Computed values

C4O6 (P21/c), at 4 GPa by HSE06+D3(BJ) -> min. optical phonon freq. at Γ (imag. as negative) -93.03 cm^-1
LiRb2N (P-4m2) by LDA -> density of states N(E) averaged over approximately E_F ± 0.4 eV 0.600 states/eV per atom
orthorhombic Ru5Pt3 (Amm2) by HSE06 -> average volume per atom 13.9 Å3/atom
orthorhombic CdHg2S3 (Imm2) by HSE06 -> theoretical bandgap energy 0.92 eV
triclinic In2AlGaS6 (P1) by PBEsol -> ΔE_f -0.71 eV atom⁻¹
Al3PO7 (R3m) by PBEsol -> theoretical smallest direct gap 5.409 eV
rhombohedral BP (R-3m) by LDA -> average volume per atom 11.4 Å3/atom [experiment: BP (F-43m): volume 11.68 Å³/atom (diffraction)]
rhombohedral La2MnNiO6 (R-3) by mBEEF -> ΔE_f -2.86 eV atom⁻¹